How well do first-principles methods describe Ho2SiO5 (P21/c)?

### Volume
| source | value | notes |
|---|---|---|
| measured | 12.47 Å³/atom | diffraction |
| hybrid DFT (HSE06) | 12.32 Å³/atom | calculated |
| DFT (r2SCAN) | 12.27 Å³/atom | calculated |